DFT results

SrInAlTe4 [P4/nbm] was studied in r2SCAN, where its lowest optical phonon at the zone centre (negative if imaginary) equals 43.13 cm⁻¹, its mean lattice thermal conductivity at 300 K equals 1.544 W/(m K), its lattice thermal conductivity across the c axis at 300 K equals 1.136 W/(m K), its lattice thermal conductivity along the c axis at 300 K equals 2.362 W/(m K) and its mean lattice thermal conductivity at 300 K with a single isotope of each element equals 1.559 W/(m K).
Within MS-B86bl, CsSnGaCl6 [P312] is found to have a volume of 37.6 Å³ per atom.
Within HSE06, Mn3PtN [P-4m2] is found to have a density of states within about 0.4 eV of the Fermi level of 0.213 states/eV per atom and a largest spin moment on one atom of 3.871 μB.
Within PBEsol, Cr2MoRh6Pt3 [C2/m] is found to have a formation energy of -0.20 eV per atom.
As measured, unstrained MoP (P-6m2) has a highest zone-centre phonon of 409 cm⁻¹ (single crystal, Raman at room temperature). MoP [P-6m2] (strained +0.75% in shear between [11-20] and [1-100]) was studied in MACE-MPA-0 (machine-learned potential) (remark: without LO-TO splitting), where its highest zone-center phonon equals 230 cm⁻¹.
SrCu2SiS4 [I-42m] (+2.4% biaxial strain in the (001) plane) was studied in PBEsol, where its energy relative to the unstrained cell equals 5.548 meV/atom and its mean in-plane stress, positive in tension equals 2.048 GPa.
Within DD-r2SCANH, MgCd2SeTe2 [Cm] is found to have a theoretical band gap of 2.24 eV.
Fe2AlGe [Fm-3m] was studied in r2SCAN, where its magnetic moment equals 0.09 μB per atom.
Ba2Mg2As2O [I4/mmm] was studied in HSE06, where its theoretical band gap equals 0.91 eV.
Within PBEsol, TiIr2Au [P4/mmm] is found to have a theoretical band gap of 0.00 eV.
Within LDA, In2Al3AsBi4 [R3m] is found to have a density of states within about 0.2 eV of the Fermi level of 0.095 states/eV per atom.
CsNa2RhCl6 [R-3] (lattice fixed to that of CsAg2RhCl6) was studied in PBEsol (remark: without LO-TO splitting), where its highest zone-center phonon equals 324 cm⁻¹.